compound, space group, system, method, remark, result, experiment
ZnSiN2, R3m, -0.8% biaxial strain in the (0001) plane, PET-MAD-S 1.6+D3(BJ) (machine-learned potential), -, average volume per atom 10 Å³/atom, -
YCrAsS, P4/nmm, lattice fixed to that of LaCrAsS, HSE03, -, calculated bandgap 0.0 eV, -
Cu2AsCl, P3m1, -, GGA-PBEsol, -, length of lattice vector a 3.321 Å; c lattice constant 6.934 Å; D_calc 5.955 g cm⁻³; mean nearest-neighbour distance 2.351 Å; minimum first-shell distance around Cl 2.241 Å; maximum distance from Cl to its first-shell neighbors 2.468 Å, -
4H-silicon carbide, -, "(10-10) biaxial strain, ε = -0.5%", GGA-PBEsol, -, average volume per atom 10 Å³/atom, "unstrained SiC (27-layer polytype, R3m): volume 10.34 Å³/atom (diffraction)"
RuCoSnAl, P4mm, "+2% biaxial strain in (001), no Poisson relaxation", CHGNet 0.3.0 (machine-learned potential), -, E(ε) − E(0) 11.28 meV per atom; average in-plane stress (tensile positive) 5.911 GPa, -
Ir3Ge7-type molybdenum antimonide, -, -, r²SCAN, -, average volume per atom 22 Å³/atom, -
orthorhombic tridymite (SiO2), C2221, +1.5% biaxial strain in the (001) plane, HSE06@PBE, -, calculated bandgap 7.4 eV, "unstrained SiO2 (amorphous, fused silica): band gap 9.0 eV (298 K)"
CdHgZn2Te4, Cm, +2% uniaxial strain along [010], GGA-PBE, doubtful: the gap is so narrow that the bands may be inverted, orientationally averaged effective hole mass (harmonic average) 0.090 m_0, -